Calculated properties

FeIn$_{31}$O$_{32}$ (I4mm, #107); r²SCAN; density 5.91 g/cm³; energy above competing phases 19 meV/atom; cohesive energy 4.18 eV/atom
ScCuIn$_{2}$ (I4/mmm, #139); r²SCAN; volume 19 Å³/atom
TmMn$_{6}$Ge$_{6}$ (P6/mmm, #191), (0001)-oriented surface, slab: large; r²SCAN; adsorption energy of N by r2SCAN -0.59 eV; adsorption energy of O by r2SCAN -0.67 eV; adsorption energy of N less that of O by r2SCAN 0.084 eV
BaMg$_{9}$Ag$_{2}$ (I4$_{1}$/amd, #141); HSE; calculated band gap 0.0 eV
Sc$_{2}$FeIr$_{5}$B$_{2}$ (P4/mbm, #127); r²SCAN; density 14.11 g/cm³; energy above competing phases -40 meV/atom; cohesive energy 6.89 eV/atom; states at Fermi level 0.24 per eV per atom
BiZr2O2 (I4/mmm), (001) surface; RPBE; adsorption energy of N by RPBE -0.05 eV
LuAgSb2 (P4/nmm), (102) surface; r²SCAN; surface energy 0.7 J/m2
Zn$_{16}$Ti$_{7}$SiO$_{32}$ (C2/m, #12); r2SCANh; net moment 0.0 μB/atom
Sr7MgAl16Si16O64 (P1); r²SCAN; density 3.02 g/cm³; energy above competing phases 23 meV/atom; cohesive energy 6.39 eV/atom
La4ReSi5O18 (P1); HSE; calculated band gap 2.8 eV
rock-salt CoO (Fm$\bar{3}$m, #225); r²SCAN; bulk modulus 199 GPa; vs expt.: bulk modulus 180 GPa (in the paramagnetic phase)
kesterite AgCuZnSnSe$_{4}$, neutral vacant zinc site, zinc-rich environment; r²SCAN; defect formation energy 2.0 eV
Sc$_{5}$S$_{7}$ (C2/m, #12), (20$\bar{3}$)-oriented surface; GGA-PBEsol; surface energy 0.7 J/m2
Mg(SH)I (Pmn21), no spin; r2SCAN+rVV10; calculated band gap 3.8 eV
LiGdCuTe$_{4}$ (P4/nmm, #129); r2SCAN+rVV10; volume 26 Å³/atom
Ta$_{3}$W$_{2}$ (I4/mmm, #139); r²SCAN; elongation of the equilibrium shape 1; flatness of the equilibrium shape 1.08; mean surface energy of the equilibrium shape 3.023 J/m²; formation energy of a 5 nm particle 0.322 eV per atom; sphericity of the equilibrium shape 0.95
LaNi$_{3}$Cu$_{2}$ (P6/mmm, #191), (10$\bar{1}$1)-oriented surface, treated as non-magnetic; GGA-PBEsol; surface energy 1.9 J/m2
Ta5Au (Cmmm); a search for other structures (r2SCAN, from learned potentials' guesses); height above the crystal of the lowest other structure that a search finds -30 meV per atom
HoNbGe (P4/nmm, #129); r²SCAN (remark: 4f moments left out); net moment 0.2 μB/atom
CoSn$_{2}$ (I4/mcm, #140), (112)-oriented surface; r²SCAN; surface energy 0.7 J/m2
NaSiP (P6$_{3}$mc, #186); r2SCAN+rVV10; calculated band gap 1.0 eV
Hg$_{2}$ZnS$_{3}$ (Cc, #9); HSE; calculated band gap 1.2 eV
GaSb, gallium antisite on the antimony site; the study of a defect (r2SCAN+rVV10, against HSE06's band edges); defect's formation energy in mid-gap, under the growth that favours it 0.55 eV
ScFeAl (Cmcm, #63); r²SCAN; shear modulus 68 GPa; Young's modulus 166 GPa